DFT results

Q: What does PBE give for NaCa3TaN4 in P-1?
A: The magnetization M is 0.00 μB per atom.

Q: What does LDA give for Bi2O2(SO4) in C2/c?
A: The magnetization M is 0.00 μB per atom.

Task: estimate the PBEsol, harmonic result for the erbium chloride ErCl3 in R32.
Answer: lowest zone-centre optic phonon wavenumber calculated with PBEsol (negative when imaginary) 46 1/cm, highest zone-centre vibrational frequency in PBEsol neglecting LO–TO splitting 284 1/cm, lowest cell-doubling zone-boundary phonon frequency from PBEsol (imaginary frequencies given as negative) 20 1/cm, ω_max (PBEsol phonons) 303 1/cm, average phonon frequency (PBEsol) 145 1/cm and ω_upper/ω_lower for the first phonon band gap (PBEsol, 1 if none) 1.13

Q: What does r2SCAN give for the aluminum fluoride AlF3 in Pm-3m?
A: The modulus of rigidity is 84.3 GPa and the Young modulus is 210 GPa.

Experiment gives BaSe (Fm-3m) a smallest direct gap of 3.66 eV (NaCl structure, 2 K, at X).
Task: estimate the G0W0 from HSE06 result for rocksalt BaSe in Fm-3m (start: HSE06).
Answer: min. E_g^dir (G0W0, HSE06 start) 4.03 eV and difference between the lowest direct and fundamental band gaps (E_dir − E_g) from G₀W₀ on top of HSE06 0.24 eV

Q: What does a learned potential, on a structure that the potential relaxed and DFT didn't give for CsSi2N3 in Ama2?
A: The MLIP-relaxed volume (no DFT relaxation) is 13.78 Å³ per atom, the formation energy from a machine-learning potential on its own relaxed structure without DFT relaxation is -0.720 eV atom⁻¹ and the ΔE_MLIP vs. competing phases (MLIP-relaxed, not DFT-relaxed) is 260 meV/atom.

Task: estimate the r2SCAN result for the gadolinium rhodium silicide GdRhSi in Pnma.
Answer: bulk elastic modulus 123 GPa

Q: What does r²SCAN+U give for the cesium cobalt oxide Cs3Co2O5 in C2?
A: The heat of formation is -1.28 eV atom⁻¹.

Task: estimate the PBE result for the strontium zinc arsenide SrZn2As2 in P-3m1.
Answer: mass density 5.33 g/cm^3, E_hull (compound itself excluded from the hull) -78 meV/atom and atomisation energy per atom 2.62 eV atom⁻¹

Task: estimate the r²SCAN+rVV10 result for YAcF6 in P21/m.
Answer: modulus of rigidity 39 GPa and Young modulus 105 GPa

Q: What does PBE give for the calcium manganese oxide CaMnO3 in Pnma?
A: The mass density is 4.52 g/cm^3, the E_hull (compound itself excluded from the hull) is 23 meV/atom and the atomisation energy per atom is 5.33 eV atom⁻¹.

Q: What does r2SCAN give for YbBeSi in P63/mmc?
A: The modulus of rigidity is 71 GPa and the Young modulus is 163 GPa.

Measurements on KFeO2 (Pbca) find an ordered moment of 3.91 μB (for Fe, neutron powder diffraction).
Q: What does r²SCAN+U give for the potassium iron oxide KFeO2 in C2?
A: The maximum local magnetic moment is 3.67 μ_B, the magnetization is 0.00 T and the energy of the lowest non-ferromagnetic order relative to the ferromagnetic state is -273 meV per magnetic atom.

Task: estimate the r²SCAN+rVV10 result for SrCaNCl in R-3m.
Answer: mass density 3.57 g/cm^3, E_hull (compound itself excluded from the hull) 17 meV/atom and atomisation energy per atom 4.37 eV atom⁻¹

Q: What does PBEsol, Reuss's bound at 300 K give for the magnesium zinc telluride MgZn3Te4 in P-4m2?
A: The bulk modulus in the Reuss approximation at 300 K calculated with the PBEsol functional is 45 GPa.

Q: What does r2SCAN give for an AuCu3-type LaTl3(211) slab?
A: The specific surface energy is 0.73 J m-2.

Experimentally, BaFe2O4 (hexagonal, P63/mmc) has a density of 4.78 g/cm³ (298 K, X-ray).
Q: What does r²SCAN+U give for BaFe2O4 in Ima2?
A: The mass density is 4.73 g/cm^3.

Measurements on CsHF2 (I4/mcm) find a density of 3.86 g/cm³.
Q: What does PBE give for tetragonal CsHF2 in I4/mcm?
A: The mass density is 3.66 g/cm^3, the E_hull (compound itself excluded from the hull) is 8 meV/atom and the atomisation energy per atom is 3.59 eV atom⁻¹.

Task: estimate the PBE result for Zr3B4H3 in R-3m.
Answer: bulk elastic modulus 209 GPa

Q: What does r2SCAN give for η-TiNi3?
A: The magnetization M is 0.00 μB per atom.

Task: estimate the r2SCAN result for the strontium europium fluoride SrEu2F6 in Immm.
Answer: computed smallest valence-to-conduction band separation at the same k-point 0.21 eV

Q: What does r²SCAN+U give for the barium actinium iron oxide Ba3AcFe4O12 in Im-3m?
A: The heat of formation is -2.36 eV atom⁻¹.

Task: estimate the r²SCAN+D4 result for α-P4S4.
Answer: magnetization M 0.00 μB per atom

Task: estimate the r²SCAN+rVV10 result for Cs3Bi in Fm-3m.
Answer: cell volume per atom 49.1 Å³ per atom

Q: What does HSE06 give for the copper tin chloride CuSnCl3 in R3c?
A: The computed smallest valence-to-conduction band separation at the same k-point is 3.54 eV.

Task: estimate the r2SCAN result for the barium mercury antimonide Ba5HgSb3 in P63/mcm.
Answer: magnetization M 0.00 μB per atom

Q: What does r2SCAN give for the silver ruthenium niobium oxide Ag2RuNbO6 in R-3?
A: The maximum local magnetic moment is 1.34 μ_B, the magnetization is 0.00 T and the energy of the lowest non-ferromagnetic order relative to the ferromagnetic state is -147 meV per magnetic atom.

Task: estimate the a study of an altermagnet's splitting in HSE06 (with r²SCAN+U's k-mesh correction) result for Sr2MnO2(BO3) in Ima2.
Answer: average altermagnetic spin splitting (HSE06) 0.010 eV

Task: estimate the r2SCAN result for KC4N3 in P-1.
Answer: magnetization M 0.00 μB per atom

As measured, PbF2 (phase not stated) has a density of 8.2 g/cm³ and a cohesive energy of 3.51 eV per atom (heats of formation).
Task: estimate the PBE result for PbF2 in P41212.
Answer: mass density 6.69 g/cm^3, E_hull (compound itself excluded from the hull) 43 meV/atom and atomisation energy per atom 4.08 eV atom⁻¹

Task: estimate the r²SCAN+U result for LiNi2SbO6 in R3.
Answer: mass density 5.69 g/cm^3 and E_hull (compound itself excluded from the hull) 36 meV/atom

Q: What does r²SCANh give for Ba2SiS4 in P21/m?
A: The cell volume per atom is 27.3 Å³ per atom.